compound  space group  case  measured  theory  remark  result
MgZnO2  R-3m  -  -  GGA-PBE  -  hole mass (harmonic mean over directions) 1.156 m_e
ordered Sc0.5In0.5N  C2/m  -  -  LDA  -  hole mass (harmonic mean over directions) 0.709 m_e; shear modulus (Hill average) 119.7 GPa; Young's modulus (Hill average) 301.5 GPa
TlIn3S4 (thallium indium sulfide)  I-42m  -  -  mBJ  -  hole mass (harmonic mean over directions) 0.535 m_e
Bi2Sb4Te9  C2/m  free-standing 2D crystal, 2-layer stack  -  PBE+D3(BJ)  -  hole mass (harmonic mean over directions) 0.288 m_e
RbGeCl3  P2_1/m  -  -  GGA-PBEsol  doubtful  hole mass (harmonic mean over directions) 1.809 m_e
SbI3F8  P-1  -  -  LDA  doubtful  hole mass (harmonic mean over directions) 3.491 m_e
Y3Sc2InN6 (yttrium scandium indium nitride)  Cm  -  -  GGA-PBE  -  hole mass (harmonic mean over directions) 0.398 m_e
Na3AgO2  R-3c  -  -  PBEsol+U  doubtful  hole mass (harmonic mean over directions) 2.671 m_e
TlGeF3  P2_1/m  free-standing 2D crystal, thickness 1 layer  -  rev-vdW-DF2  doubtful  hole mass (harmonic mean over directions) 4.027 m_e
BeZnGe2As2P2  C2  -  -  PBE+D3  -  hole mass (harmonic mean over directions) 0.176 m_e; energy of mixing from ZnGeAsP and BeGeAsP in the I212121 structure 12.41 meV/atom
In3Se2S  Cm  -  -  PBE+D3(BJ)  -  hole mass (harmonic mean over directions) 0.158 m_e
K6BiSbS8  Cm  -  -  mBJ  -  hole mass (harmonic mean over directions) 2.522 m_e
Ga2AlP2As  P3m1  -  -  PBEsol+D3  -  hole mass (harmonic mean over directions) 0.179 m_e
SnSi5C6  Cm  -  -  r²SCAN  -  hole mass (harmonic mean over directions) 0.526 m_e
Mg2Zn2SiGeS8  C2/m  -  -  mBJ  doubtful  hole mass (harmonic mean over directions) 1.362 m_e
β-InSe  P63/mmc  sheet, 3 layers  -  r2SCAN+D3(BJ)  -  hole mass (harmonic mean over directions) 3.096 m_e
WS2  P63/mmc  -  WS2 (single layer, P63/mmc): hole mass 0.4 m_e (monolayer, film, 110 K, ARPES)  GGA-PBE  -  hole mass (harmonic mean over directions) 0.621 m_e
ordered W0.25Mo0.75O3  Amm2  -  -  r2SCAN+rVV10  -  hole mass (harmonic mean over directions) 1.763 m_e
MgCd4ZnSe5S  Pm  -  -  LDA  -  hole mass (harmonic mean over directions) 0.221 m_e; energy of mixing from MgCd4ZnSe6 and MgCd4ZnS6 in the Pm structure 8.436 meV/atom
SnSSe  Cm  -  -  r2SCAN+rVV10  -  hole mass (harmonic mean over directions) 0.446 m_e
Y2Sc2HfZrO10  Cm  -  -  r²SCAN  -  hole mass (harmonic mean over directions) 1.791 m_e; energy of mixing from Y4HfZrO10 and Sc4HfZrO10 in the Amm2 structure 15.70 meV/atom
BiSbS2Te  Cm  -  -  mBJ  doubtful  hole mass (harmonic mean over directions) 0.471 m_e
Zr4O4Te3S  R3  -  -  GGA-PBE  -  hole mass (harmonic mean over directions) 0.578 m_e; shear modulus (Hill average) 38.36 GPa; Young's modulus (Hill average) 103.2 GPa; highest zone-centre vibration of the computed cell 444.3 cm⁻¹; energy of mixing from ZrOS and ZrOTe in the P213 structure 23.52 meV/atom; Poisson's ratio (Hill average) 0.345
CdYO2Br  P2_1/m  -  -  GGA-PBEsol  doubtful  hole mass (harmonic mean over directions) 3.178 m_e